Computed values

1. CdCuPS4 [Pna2_1, No. 33]: HSE06 computed band gap 2.59 eV
2. RuCs2H5 [Cm, No. 8]: HSE06 computed band gap 2.47 eV
3. Ge2O3Cl2 [R-3, No. 148]: r²SCAN+D4 computed band gap 4.47 eV
4. HgRbF4 [Cmmm, No. 65]: HSE06 computed band gap 2.21 eV
5. BaCaDy2Se4S [Cmcm]: PBE (remark: 4f levels left out) computed band gap 1.34 eV
6. Ta2Ti7MnO20 [Cmmm, No. 65]: r²SCAN+U computed band gap 1.25 eV
7. AgSiBO4 [R-3m, No. 166]: r²SCAN+rVV10 computed band gap 2.56 eV
8. V3Li2O7 [R3, No. 146]: r²SCAN+U computed band gap 0.94 eV
9. Rb2CuSbBr6 [I4/m]: HSEsol computed band gap 1.42 eV
10. ordered Ta0.5Nb0.5N [Pmm2, No. 25], treated as non-magnetic: r2SCAN computed band gap 0.00 eV
11. TiCs2O3 [Cmcm, No. 63]: r2SCAN computed band gap 3.90 eV
12. KBO2 [I-42d, No. 122]: HSE06 computed band gap 8.30 eV
13. Sn2Pt2ZrTh [R3m, No. 160]: r2SCAN computed band gap 0.95 eV
14. Be3P4O13 [P1, No. 1]: GW (G0W0 from r²SCAN) computed band gap 9.89 eV
15. PdLiKS2 [C2/m, No. 12]: HSE06 computed band gap 1.91 eV
16. HgRa2As2 [Ibam, No. 72]: HSE06 computed band gap 0.97 eV
17. CuBr [I4/m, No. 87]: rev-vdW-DF2 computed band gap 1.84 eV [measured: CuBr (cubic, F-43m): band gap = 2.94 eV (300 K, direct)]
18. monoclinic Pb3P2O8 [C2/c, No. 15]: r²SCANh computed band gap 4.82 eV
19. LiIO4 [P2/c, No. 13]: HSE06 computed band gap 2.85 eV
20. Li3CaMg2N3 [R3m]: HSE06 computed band gap 1.56 eV
21. IrCdNa2O4 [C2/m, No. 12]: HSE06 computed band gap 1.22 eV
22. TiAg2F8 [P1, No. 1]: r²SCAN+U computed band gap 0.35 eV
23. BiZr2 [I4/mmm, No. 139]: HSE06 computed band gap 0.00 eV
24. ordered ZnTe0.75S0.25 [P-43m, No. 215]: DD-RSH-CAM with spin-orbit coupling computed band gap 2.17 eV
25. HgAgRbF6 [F-43m, No. 216]: r2SCAN computed band gap 0.00 eV
26. BiCeBaKO6 [F-43m, No. 216]: HSE06 computed band gap 3.47 eV
27. Mn3CrS4 [I222]: r²SCAN+rVV10 computed band gap 0.38 eV
28. cubic perovskite SrGeO3: an optimally tuned hybrid with spin-orbit coupling computed band gap 2.86 eV [measured: band gap = 2.7 eV (cubic perovskite)]
29. Co6ZrGe6 [P6/mmm, No. 191]: r2SCAN computed band gap 0.00 eV
30. PON [Cc, No. 9]: HSE06 computed band gap 6.71 eV
31. Eu2O2(SO4) [C2/c]: r2SCAN computed band gap 0.00 eV
32. PbMg2I6 [P-31m]: HSE06+D3 computed band gap 3.45 eV